Simulation summary

Calculations on orthorhombic InTi2Hf3 (Cmmm) (at 3 GPa) with MS-PBEl yield a density of states within about 0.2 eV of the Fermi energy of 1.229 states/eV per atom.
With r²SCAN, we obtain for tetragonal NbTaTi (I4mm) an E_f of 0.07 eV atom⁻¹.
With SevenNet-0 (machine-learned potential), we obtain for Pd3Ni3CuAu2In3 (P-1) (remark: doubtful: it relaxed to a cell whose proportions differ from the given one's by over 8%) a shear sound speed (polycrystalline) of 1.401 km/s and a Debye temperature derived from elastic moduli of 189.5 K.
Calculations on cubic CdCu2Zr (Fm-3m) with r²SCAN yield a computed energy gap of 0.00 eV.
With MACE-MPA-0 (machine-learned potential), we obtain for tetragonal SnLaN (P4/nmm) (remark: without LO-TO splitting) a highest Γ-point phonon frequency of 382 cm^-1.
With LDA, we obtain for rhombohedral SnIn5Ni6 (R32) (sheared by +2.25% between the [0001] and [1-100] axes) a density of states within about 0.4 eV of the Fermi energy of 0.549 states/eV per atom.
With M05-2X, we obtain for rhombohedral BaB2HfO6 (R-3) (+1% [11-20] uniaxial strain) a computed Eg^dir of 9.843 eV.
With r2SCAN+SOC, we obtain for triclinic Hf3Ba3Sb2P4 (P-1) a density of states within about 0.4 eV of the Fermi energy of 0.205 states/eV per atom.
Calculations on monoclinic GaRbGeBr2Cl4 (C2) with PBEsol yield a density ρ of 3.133 g/cm^3, an avg. NN distance rNN of 2.537 angstrom, a cell parameter a of 6.805 angstrom, a cell parameter along the b axis of 11.34 angstrom, a lattice parameter c of 7.288 angstrom and a conventional unit-cell parameter β of 93.94 deg.
With MACE-MPA-0 (machine-learned potential), we obtain for SrMgPd2 (R-3m) a compression modulus of 46 GPa.
With PBEsol, we obtain for trigonal NiPtSi (P3m1) (+2.4% [1-100] uniaxial strain) a bulk resistivity at room temperature of 11.9 μΩ cm. Experiment gives unstrained NiPtSi (P-62m) a resistivity of 273 μΩ cm (polycrystal, 300 K, four-probe).
Calculations on Sc2SiTe (R-3m) with OFR2 yield a density of states within about 0.4 eV of the Fermi energy of 0.219 states/eV per atom.
With PET-MAD-S 1.6 (machine-learned potential), we obtain for tetragonal ZrNaKCl6 (I-4) a cell volume per atom of 27.3 A^3/atom.
With r²SCAN, we obtain for hexagonal AlAgO2 (P6_3/mmc) (under uniaxial strain of +2.25% in the [1-100] direction, other dimensions fixed) an E(ε) − E(0) of 4.974 meV atom⁻¹ and a σ (uniaxial, tension positive) of 6.652 GPa.
With TPSS, we obtain for GaAl3SbAs3 (R3m) an electron band mass of 0.31 mₑ.
Calculations on body-centered tetragonal In (-2% [001] uniaxial strain) with PBEsol (remark: doubtful: the k-mesh, or the interpolation on it, may be too coarse) yield an E(ε) − E(0) of 1.855 meV atom⁻¹ and a σ (uniaxial, tension positive) of -0.481 GPa.